Computed values

Q: What does r2SCAN+rVV10 give for K<sub>2</sub>GeSe<sub>3</sub> [P2<sub>1</sub>/c]?
A: The atomic volume is 31.2 Å3/atom.

Q: What does HSE give for K<sub>2</sub>TiO<sub>4</sub> [C222<sub>1</sub>]?
A: The atomic volume is 14.8 Å3/atom.

Q: What does r²SCAN give for Ir<sub>4</sub>Y<sub>3</sub>Ca<sub>3</sub>Ge<sub>2</sub>Si<sub>4</sub> [Amm2]?
A: The atomic volume is 19.6 Å3/atom.

Task: estimate the r²SCAN result for SnIr<sub>18</sub>Ti<sub>17</sub> [P4/mmm].
Answer: atomic volume 15.0 Å3/atom

Q: What does r²SCAN give for Hf<sub>4</sub>AsN<sub>4</sub>Te [P2/m]?
A: The atomic volume is 15.7 Å3/atom.

Task: estimate the r²SCAN result for AlIrRuTi [F-43m].
Answer: atomic volume 13.9 Å3/atom

Task: estimate the r²SCAN result for K8Na7MoC16 [Pm].
Answer: atomic volume 18.4 Å3/atom

Task: estimate the r2SCAN+U result for TaTiTlO<sub>6</sub> [P2<sub>1</sub>/c].
Answer: atomic volume 12.0 Å3/atom

Q: What does r2SCAN+rVV10 give for Li3BiO3 [R-3]?
A: The atomic volume is 13.0 Å3/atom.
In experiments on Li3BiO3 (P-1), the volume is 12.51 Å³/atom (diffraction).

Q: What does r²SCAN give for MoTa<sub>4</sub>C<sub>5</sub> [I4/m]?
A: The atomic volume is 11.0 Å3/atom.

Q: What does r2SCAN+rVV10 give for Cs2CuTaSe4 [Pmmn]?
A: The atomic volume is 32.7 Å3/atom.

Task: estimate the r2SCAN+rVV10 result for Cs3BC7 [C2221].
Answer: atomic volume 31.6 Å3/atom

Q: What does r²SCAN give for Bi<sub>2</sub>Nb<sub>2</sub>Ta<sub>7</sub> [I4/mmm]?
A: The atomic volume is 20.6 Å3/atom.

Task: estimate the r²SCAN result for Zr<sub>15</sub>Lu<sub>16</sub>PO<sub>55</sub>N [Pm].
Answer: atomic volume 15.5 Å3/atom

Q: What does r2SCAN+rVV10 give for MgAgPS<sub>4</sub> [Pna2<sub>1</sub>]?
A: The atomic volume is 21.4 Å3/atom.

Task: estimate the r²SCAN result for Ru<sub>2</sub>Ni<sub>8</sub>PrLa [Pmma].
Answer: atomic volume 14.8 Å3/atom

Task: estimate the r²SCAN result for ScRh5In4 [C2/m].
Answer: atomic volume 16.4 Å3/atom

Task: estimate the r2SCAN+rVV10 result for Nb<sub>18</sub>Sb<sub>11</sub>Te<sub>31</sub> [P3m1].
Answer: atomic volume 25.8 Å3/atom

Q: What does r2SCAN+rVV10 give for NdBa<sub>2</sub>N<sub>2</sub> [Immm]?
A: The atomic volume is 25.3 Å3/atom.

Task: estimate the r2SCAN+rVV10 result for Si<sub>4</sub>B<sub>2</sub>O<sub>11</sub> [C2/m].
Answer: atomic volume 19.0 Å3/atom

Q: What does HSEsol give for Ba<sub>4</sub>SbI<sub>5</sub> [Immm]?
A: The atomic volume is 47.1 Å3/atom.

Task: estimate the r2SCAN+rVV10 result for Cu<sub>4</sub>Hf<sub>8</sub>NaSi<sub>8</sub>As<sub>4</sub>Te<sub>2</sub>Se<sub>2</sub>Cl [I4/mmm].
Answer: atomic volume 18.0 Å3/atom

Task: estimate the r²SCAN result for FeAl2Te4 [I-4].
Answer: atomic volume 31.3 Å3/atom

Task: estimate the r²SCAN result for Sc<sub>10</sub>CsTe<sub>12</sub> [P2<sub>1</sub>/m].
Answer: atomic volume 30.3 Å3/atom

Q: What does r2SCAN+rVV10 give for Sn<sub>3</sub>MnO<sub>8</sub> [Cmmm]?
A: The atomic volume is 11.3 Å3/atom.

Q: What does r²SCAN give for Ta<sub>2</sub>Hf<sub>3</sub>N<sub>6</sub> [P-3m1]?
A: The atomic volume is 12.1 Å3/atom.

Task: estimate the r2SCAN+rVV10 result for Tm<sub>2</sub>CS [R-3m].
Answer: atomic volume 17.7 Å3/atom

Q: What does r²SCAN give for IrTi<sub>2</sub> [I4/mmm]?
A: The atomic volume is 15.2 Å3/atom.

Q: What does vdW-DF3-opt2 give for Ga3Mo2S7 [P-6]?
A: The atomic volume is 20.6 Å3/atom.

Task: estimate the r²SCAN result for WC-type RuC (spin-unpolarized).
Answer: atomic volume 9.8 Å3/atom

Q: What does r²SCAN give for LiMn2Si [F-43m]?
A: The atomic volume is 12.7 Å3/atom.

Task: estimate the r2SCAN+rVV10 result for YNiCl [R-3m].
Answer: atomic volume 22.0 Å3/atom